InScBiN3 (I4mm, tetragonal), in the YScInN3 lattice
functional: DFT-PBE
density of states within about 0.2 eV of the Fermi energy: 0.095 states/eV per atom

AlB2-type YB2 (P6/mmm, hexagonal), (0001) plane strained biaxially by -2.4%
functional: DFT-r2SCAN
ab-plane electron-phonon resistivity at 300 K: 12.23 μΩ-cm
phonon contribution to the c-axis resistivity at 300 K: 14.98 μΩ-cm
λe-ph: 0.424
conduction-electron mean free path at 300 K: 10.13 nm
measured: unstrained YB2 (AlB2 type, P6/mmm): resistivity = 39 μΩ cm (single crystal, in the basal plane); unstrained YB2 (P6/mmm): resistivity = 39 μΩ cm (300 K)